{"compound": "B1 BaSe", "method": "rVV10", "a-axis lattice constant [Å]": 6.659, "measured": "a = 6.6 Å (cubic, 298 K)"}
{"compound": "Ni4B3", "space_group": "Pnma", "method": "vdW-DF-cx", "ΔEf [eV per atom]": -0.3, "measured": "formation enthalpy -179.1 kJ/mol (orthorhombic, 298 K)"}
{"compound": "rutile NiF2", "space_group": "P42/mnm, No. 136", "method": "BEEF-vdW", "remark": "in its own antiferromagnetic order", "net spin moment [Bohr magnetons per atom]": 0.0}
{"compound": "anosovite-type Ta3N5", "method": "B3LYP", "a-axis lattice constant [Å]": 3.886, "cell parameter along the b axis [Å]": 10.337, "c-axis lattice parameter [Å]": 10.389, "measured": "a = 3.886, b = 10.212, c = 10.262 Å (diffraction, on the paper's own axes)"}
{"compound": "InSb2S4Cl", "space_group": "C2/m, No. 12", "method": "DFT-r2SCAN", "energy required to separate the solid into free neutral atoms [eV per atom]": 3.17}
{"compound": "W", "space_group": "Im-3m", "method": "RPBE", "elastic stiffness c33 [GPa]": 506, "elastic stiffness c44 [GPa]": 141, "elastic stiffness c66 [GPa]": 141, "measured": "C44 160.72 GPa (bcc, single crystal, 300 K, adiabatic)"}
{"compound": "B2 TiRu", "space_group": "Pm-3m", "method": "PET-OMATPES (a learned potential that was trained on r2SCAN), at its own relaxed structure and not DFT's", "ΔEf [eV per atom]": -0.8, "measured": "formation enthalpy -154 kJ/mol (by calorimetry)"}
{"compound": "Sn2P2S6", "space_group": "Pc, No. 7", "method": "DFT-PBE", "atomic volume [Å³/atom]": 25, "measured": "volume 22.86 Å³/atom (diffraction)"}
{"compound": "LBO (LiB3O5)", "space_group": "Pna21", "method": "r2SCAN0", "a-axis lattice constant [Å]": 8.334, "cell parameter along the b axis [Å]": 7.305, "c-axis lattice parameter [Å]": 5.160, "measured": "a = 8.439, b = 7.372, c = 5.195 Å (123 K, diffraction, on the paper's own axes)"}
{"compound": "TbInO3", "space_group": "P63cm", "method": "revPBE+D3", "ΔEf [eV per atom]": -2.6}
{"compound": "green phase BaTm2CuO5", "method": "r2SCAN+U", "atomic volume [Å³/atom]": 13, "measured": "volume 13.28 Å³/atom (diffraction)"}
{"compound": "hcp Gd", "space_group": "P63/mmc", "method": "DFT-PBE", "bulk elastic modulus [GPa]": 34, "measured": "bulk modulus 38 GPa (293 K, adiabatic)"}
{"compound": "Cr2GaC", "space_group": "P63/mmc, No. 194", "method": "rev-vdW-DF2", "ΔEf [eV per atom]": -0.2}
{"compound": "zinc-blende InP", "space_group": "F-43m", "method": "revPBE+D3", "elastic stiffness c33 [GPa]": 91.7, "elastic stiffness c44 [GPa]": 41.7, "elastic stiffness c66 [GPa]": 41.7, "measured": "C44 45.6 GPa"}
{"compound": "C16 Zr2Ni", "space_group": "I4/mcm", "method": "r2SCAN-L", "a-axis lattice constant [Å]": 6.491, "c-axis lattice parameter [Å]": 5.262, "measured": "a = 6.509, c = 5.259 Å (303 K, powder XRD)"}
{"compound": "rock-salt BaTe", "system": "cell and ions relaxed in r2SCAN+rVV10", "method": "G₀W₀@r2SCAN, plus r2SCAN's shift by spin-orbit coupling", "calculated VBM–CBM gap [eV]": 2.8}
{"compound": "scheelite-type CaMoO4", "method": "r2SCAN+D4", "a-axis lattice constant [Å]": 5.208, "c-axis lattice parameter [Å]": 11.332, "measured": "a = 5.226, c = 11.43 Å (scheelite, 298 K, X-ray diffraction)"}
{"compound": "Gd5Si3", "space_group": "P63/mcm, No. 193", "method": "vdW-DF2", "ΔEf [eV per atom]": -0.5}
{"compound": "CdIn2S4", "space_group": "Fd-3m", "system": "on the r2SCAN structure", "method": "PBE0", "calculated VBM–CBM gap [eV]": 2.9, "measured": "band gap 2.21 eV (300 K, indirect, reflectivity)"}
{"compound": "orthorhombic TiPd martensite", "method": "DFT-PBEsol", "net spin moment [Bohr magnetons per atom]": 0.0}
{"compound": "BaCuB2O5", "space_group": "C2", "method": "DFT-PBEsol", "ΔEf [eV per atom]": -2.2}
{"compound": "orthorhombic GeS", "method": "DFT-PBEsol", "atomic volume [Å³/atom]": 20, "measured": "volume 20.54 Å³/atom (diffraction)"}
{"compound": "D8₈ Mn5Si3", "method": "BEEF-vdW", "atomic volume [Å³/atom]": 12, "measured": "volume 12.38 Å³/atom (diffraction)"}
{"compound": "NbS2Cl2", "space_group": "C2/m, No. 12", "method": "DFT-PBEsol", "atomic volume [Å³/atom]": 23, "measured": "volume 21.75 Å³/atom (diffraction)"}
{"compound": "Bi2I4O13", "space_group": "P212121", "method": "revPBE", "a-axis lattice constant [Å]": 6.320, "cell parameter along the b axis [Å]": 12.800, "c-axis lattice parameter [Å]": 17.496, "measured": "a = 5.683, b = 12.394, c = 16.849 Å (163 K, diffraction, on the paper's own axes)"}
{"compound": "L12 FePt3", "space_group": "Pm-3m, No. 221", "method": "BEEF-vdW, with its ensemble's spread", "ΔEf [eV per atom]": -0.2, "measured": "formation enthalpy -82.6 kJ/mol (give or take 0.024)"}
{"compound": "P-phase NaNbO3", "space_group": "Pbcm, No. 57", "method": "revPBE", "atomic volume [Å³/atom]": 13, "measured": "volume 11.89 Å³/atom (diffraction)"}
{"compound": "LiCaAlF6", "space_group": "P-31c", "method": "r2SCAN+D4", "shear modulus (isotropic average) [GPa]": 39.7, "polycrystalline elastic modulus E [GPa]": 101, "polycrystalline Poisson's ratio ν": 0.278, "elastic stiffness c11 [GPa]": 127, "elastic stiffness c12 [GPa]": 47.0, "elastic stiffness c13 [GPa]": 56.2, "measured": "Young's modulus 96 GPa"}
{"compound": "CdI2-type GeI2", "space_group": "P-3m1", "system": "on the r2SCAN+rVV10 structure", "method": "G₀W₀@r2SCAN", "calculated lowest direct bandgap [eV]": 2.90, "measured": "band gap 2.59 eV (optical measurement)"}
{"compound": "MnI2", "space_group": "P-3m1", "method": "r2SCAN+U+rVV10, corrected for spin-orbit coupling", "calculated VBM–CBM gap [eV]": 2.5, "measured": "MnI2 (P-3m1): band gap 4.4 eV (film, 1 layer, scanning tunnelling microscopy and spectroscopy)"}
{"compound": "ScRh3", "space_group": "Pm-3m, No. 221", "method": "r2SCANh", "atomic volume [Å³/atom]": 15, "measured": "volume 14.93 Å³/atom (diffraction)"}
{"compound": "corundum-type Cr2O3", "method": "rev-vdW-DF2", "ΔEf [eV per atom]": -2.1, "measured": "formation enthalpy -1128.4 kJ/mol (hexagonal, 298 K)"}